Crystal; Space group; System; Method; Volume [Å³/atom]; experimental value
CdHgSTe; P4/mmm; at 4.5 GPa; SevenNet-0 (machine-learned potential); 24.0; -
Zr2N2O; C2/m, #12; -; r2SCAN; 12.2; -
ZnNiSe2; R-3m, #166; -; PET-OMat-S (machine-learned potential); 17.4; -
CsPbBr2I; Amm2; -; PBEsol; 43.1; -
MoTi2N3; P-3m1, #164; 1.5 GPa; WC; 9.5; -
NbYSe2Te2; P-6m2, #187; 6 GPa; r2SCAN+D3(BJ); 24.4; -
PdBr2; R-3m, #166; -; rev-vdW-DF2; 23.8; PdBr2 (C2/c): volume = 27.39 Å³/atom (diffraction)
SiGe; P3m1; +3% biaxial strain in the (11-20) plane; LDA; 22.1; -
CLYC (YLiCs2Cl6); -; (110) biaxial strain, ε = +0.5%; MACE-MPA-0 (machine-learned potential); 30.4; unstrained YLiCs2Cl6 (Fm-3m): volume = 28.82 Å³/atom (diffraction)
CdHgZn3S5; R3m; -0.8% biaxial strain in the (0001) plane; PBEsol; 21.3; -
Ga2In3ScN6; Cm, #8; -; PET-OMat-S (machine-learned potential); 14.3; -
Ba2CaWS6; I4/m; +2% biaxial strain in the (100) plane; CHGNet 0.3.0+D3(BJ) (machine-learned potential); 24.6; -